Computed values

According to DFT (PBEsol), wurtzite CdTe (11$\bar{2}$0) (P6$_3$mc) (13.8 Å film) has a calculated band gap of 1.4 eV. As measured, CdTe (P63mc) has a band gap of 1.47 eV (film, UV-Vis absorption).